Calculated properties

ZrTeS (space group P3m1), (0001) surface by r2SCAN+rVV10 => γ_surf 0.16 J m⁻²
triclinic ordered Ba0.875Sr0.125CrF5 (space group P1) by r2SCAN+U => mass density 4.77 g/cm^3, energy relative to the most stable decomposition products 2 meV atom⁻¹
cubic ordered Ga0.875Al0.125As (space group F-43m), substitutional cadmium impurity at the aluminum site by the study of a defect (r2SCAN, against HSE06's band edges) => mid-gap defect formation energy in the most favourable chemical-potential limit 0.35 eV, defect formation energy at mid-gap on the lowest-energy site under the most favorable growth conditions 0.35 eV
orthorhombic ZnSiN2 (space group Pna21), neutral N vacancy by r2SCAN => M_tot(with vacancy) − M_tot(pristine) 1 μ_B
Gd4Sb3 (space group I-43d), (321) surface by r2SCAN+rVV10 => γ_surf 1.14 J m⁻²
tetragonal Sr5Hg3 (space group I4/mcm) by r2SCAN => magnetic moment per atom 0.00 μB/atom
monoclinic Mn6Fe7 (space group C2/m) by r2SCAN => E_form 0.10 eV atom⁻¹
orthorhombic NbNiSi (space group Pnma), (013)-oriented surface, without spin polarization by r2SCAN => E_vac − EF 4.39 eV
monoclinic Ni4B3, chlorine at an interstitial site by r2SCAN (remark: with the framework broken) => E_bind (single Cl interstitial) -5.13 eV
Ba3Pt4As4 (space group Immm) by r2SCAN => bulk elastic modulus 82 GPa
triclinic Zr15N16 (space group P-1), helium at an interstitial site by r2SCAN => E_bind (single He interstitial) -0.67 eV, relaxation volume of one He interstitial 1.5 Å³, change in total cell magnetisation on addition of one helium atom 0.00 μ_B
KAlTe2 (space group I4/mcm) by HSE06+D3 => calculated smallest direct band-gap energy Eg,dir 2.58 eV, calculated Eg (with SOC) 2.26 eV, mass density 4.50 g/cm^3, energy relative to the most stable decomposition products -108 meV atom⁻¹
trigonal PtSeS (space group P3m1), (01-13)-oriented surface by r2SCAN+D4 (remark: may be polar) => γ_surf 0.64 J m⁻²
tetragonal Ho5BTe4 (space group I4) by r2SCAN => elongation of the equilibrium crystal shape 1, flatness of the Wulff construction 1.119, Wulff area fraction of the main facet family 38 %, average surface energy γ_avg of the Wulff particle 0.55 J m⁻², energy of formation of a 5 nm nanocrystal -1.207 eV atom⁻¹, Wulff shape sphericity Ψ 0.84
ilmenite-type ZnTiO3 (space group R-3) by r2SCAN+rVV10 => DOS effective mass of electrons mde 14.42 m_e, hole DOS mass 6.24 m_e, minimum energy separation to the next conduction band for states near the CBM 0.05 eV, electron effective mass in the lightest direction 2.93 m_e, maximum directional electron effective mass 6.93 m_e, splitting between the spin-up and spin-down conduction band minima 0.00 eV
trigonal Sr2Bi2Se5 (space group P-3m1) by HSE06+D3 => calculated smallest direct band-gap energy Eg,dir 1.13 eV, calculated Eg (with SOC) 0.43 eV, mass density 6.47 g/cm^3, energy relative to the most stable decomposition products 42 meV atom⁻¹
trigonal Mg3HfCu8 (space group P3m1) by r2SCAN => shear elastic modulus 47 GPa, Young's modulus 125 GPa
triclinic Cu2ZnSnTe3Se (space group P1) by the study of doping limits (r2SCAN+rVV10, against HSE06's band edges) => p-type Fermi level limit above Ev -0.16 eV, EC − EF at the n-type doping limit 0.201 eV
monoclinic CuV5O12 (space group C2/m) by r2SCAN+U => mass density 4.58 g/cm^3, energy relative to the most stable decomposition products 39 meV atom⁻¹
orthorhombic bismuth vanadate by HSE06 => E_form -1.95 eV atom⁻¹
orthorhombic Hf3O3N2 (space group Cmcm), substitutional gallium impurity at the hafnium site by r2SCAN, against HSE06's band edges => donor level below the CBM 3.54 eV, EA − EV 1.04 eV, min(ET − EV, EC − ET) for the deepest defect level 1.04 eV
hexagonal Ta2AuAl3 (space group P63/mmc), (20-21)-oriented surface by the study of adsorption in HSE06 (starting from r2SCAN's structures) => HSE06 adsorption energy of COOH -2.29 eV, E_ads(COOH) − E_ads(HCOO) (HSE06) 1.161 eV, HSE06 adsorption energy of HCOO -3.45 eV
tetragonal Cs2HgGeTe4 (space group I-42m) by Slack's formula on r2SCAN+rVV10's elastic constants => lattice thermal conductivity at 300 K from the Slack model 0.7 W/m·K
keithconnite (Pd20Te7), (2-1-13)-oriented surface by r2SCAN => γ_surf 0.92 J m⁻²
tetragonal Sc5Se4 (space group I4/m) by r2SCAN+rVV10 => bulk elastic modulus 65 GPa
orthorhombic Ca5In2Sb6 (space group Pbam), (010)-oriented surface by r2SCAN (remark: may be polar) => γ_surf 0.67 J m⁻²
rhombohedral Sc8C5 (space group R-3m) by r2SCAN+rVV10 => mass density 3.32 g/cm^3, cohesion energy 6.16 eV atom⁻¹, density of states at the Fermi level 0.085 per eV per atom
orthorhombic ordered Mg0.4Cd0.2Zn0.4S (space group Cmc21) by the study of doping limits (r2SCAN, against HSE06's band edges) => p-type Fermi level limit above Ev 0.16 eV, EC − EF at the n-type doping limit 0.06 eV, larger of the doping-limit offsets EC − E_lim(n) and E_lim(p) − EV 0.16 eV
hexagonal TaW4N6 (space group P63/mcm), neutral vacancy on the nitrogen sublattice by r2SCAN => M_tot(with vacancy) − M_tot(pristine) 0.00 μ_B
cubic DyCo4In (space group F-43m) by r2SCAN (remark: 4f moments left out) => largest atomic magnetic moment 1.82 μ_B, saturation magnetic polarisation Js 0.84 T, magnitude of the spin polarization at the Fermi level 57 %, energy of the lowest non-ferromagnetic order relative to the ferromagnetic state 31 meV per magnetic atom; vs measured: saturation moment per atom 0.9283 μB (5 K, SQUID magnetization along the easy axis [001])
rhombohedral Rh3Tl2S2 (space group R-3m) by r2SCAN+rVV10 => mass density 10.06 g/cm^3, energy relative to the most stable decomposition products -28 meV atom⁻¹, cohesion energy 4.46 eV atom⁻¹, density of states at the Fermi level 0.56 per eV per atom
tetragonal CuGaGeTe4 (space group I-4) by r2SCAN => E_form -0.23 eV atom⁻¹